Computed values

| Formula | Symmetry | Case | Functional | Remark | Result | observed |
|---|---|---|---|---|---|---|
| NbW3 | Immm | - | r2SCAN+SOC | - | atomic volume 16.3 Å^3/atom | - |
| Nb5Pd | Cmmm | +2% biaxial strain in (010), no Poisson relaxation | r2SCAN | - | lowest ω_opt(Γ) (< 0 if imaginary) 92.87 cm-1 | - |
| ZrVNb2 | Imm2 | - | r2SCAN+D3(BJ) | doubtful: it includes the strain energy of another functional's geometry | formation energy referenced to the Fd-3m phases of VNb and ZrNb -4.137 meV/atom | - |
| CdCN2 (cadmium cyanamide) | R-3m | biaxially strained by +3% in the (11-20) plane | HSE06 | - | theoretical bandgap 3.30 eV | - |
| InPbSb | P63mc | - | PBEsol | without LO-TO splitting | highest-frequency Γ mode without LO–TO splitting 122 cm-1 | - |
| MgO2 | Pa-3 | -1.5% biaxial strain in the (001) plane, other dimensions held | MS-PBEl | - | E(ε) − E(0) 5.142 meV/atom; avg. in-plane stress (+ = tension) -5.177 GPa | - |
| HfTi2GeO8 | P2/m | - | PBEsol | - | heat of formation -2.90 eV atom⁻¹ | - |
| 1T-NbTe2 | P-3m1 | - | SCAN | - | N(E) within ~0.2 eV of E_F 0.633 states/eV per atom; average v_F 4.565 10⁵ m/s | - |
| Hf3S2Se2Te2 | P3m1 | - | r2SCAN | - | N(E) within ~0.2 eV of E_F 0.154 states/eV per atom | - |
| Ga2PSb | Cm | keeping the Ga2AsSb lattice | PBEsol | - | lowest ω_opt(Γ) (< 0 if imaginary) 50.70 cm-1 | - |
| Au2N2C2SO | Pm | - | optPBE-vdW | without LO-TO splitting | highest-frequency Γ mode without LO–TO splitting 2200 cm-1 | - |
| Al2BPAs2 | P3m1 | - | MACE-MPA-0 (machine-learned potential) | - | G_Hill 26.88 GPa; Hill Young's modulus E_H 72.95 GPa; elastic stiffness constant C11 106.4 GPa; elastic stiffness constant C12 66.89 GPa; elastic stiffness constant C13 64.01 GPa; elastic stiffness constant C33 178.1 GPa | - |
| LiO (lithium peroxide) | P42/mnm | - | HSE06 | - | atomic volume 9.7 Å^3/atom | LiO (P63/mmc): volume = 8.37 Å³/atom (diffraction) |
| Hf2ZrIr6Pt3 | C2/m | - | rev-vdW-DF2 | doubtful: it includes the strain energy of another functional's geometry | heat of formation -0.89 eV atom⁻¹ | - |
| Ga3AlP2Sb2 | Amm2 | - | PET-OMat-S (machine-learned potential) | - | θ_D from the mean sound velocity 318.0 K | - |
| SrMg2Sn2 | I4/mmm | - | rev-vdW-DF2 | - | atomic volume 29.2 Å^3/atom | - |
| Cu2In2SSe3 | C2 | - | MS1 | - | atomic volume 23.8 Å^3/atom | - |
| BiSbGeO5 | Cm | - | WC | doubtful: it includes the strain energy of another functional's geometry | formation energy referenced to the Cmc21 phases of Bi2GeO5 and Sb2GeO5 3.691 meV/atom | - |
| beta-InSe | P63/mmc | -1% uniaxial strain along [1-100] | PET-OMat-S+D3(BJ) (machine-learned potential) | - | E(ε) − E(0) 0.458 meV/atom; applied uniaxial stress (σ > 0 for tension) -0.503 GPa | - |
| Nb2PdSi2 | Immm | uniaxial ε_[100] = +1.5%, ε_⊥ = 0 | PET-OMat-S (machine-learned potential) | without LO-TO splitting | highest-frequency Γ mode without LO–TO splitting 454 cm-1 | - |
| BaSr2Tl3S3Cl3 | Cm | - | rVV10 | - | speed of sound (longitudinal, polycrystalline) 2.865 km s⁻¹; S-wave velocity of the polycrystalline material 1.505 km s⁻¹; θ_D from the mean sound velocity 158.3 K | - |
| W2Nb | Cmmm | keeping the W2Re lattice | PBEsol | - | N(E) within ~0.2 eV of E_F 0.427 states/eV per atom | - |
| In3GaSb2As2 | P3m1 | - | r2SCAN | - | heat of formation -0.25 eV atom⁻¹ | - |
| Y3InS | Pm-3m | - | HSE06 | - | N(E) within ~0.2 eV of E_F 0.407 states/eV per atom | - |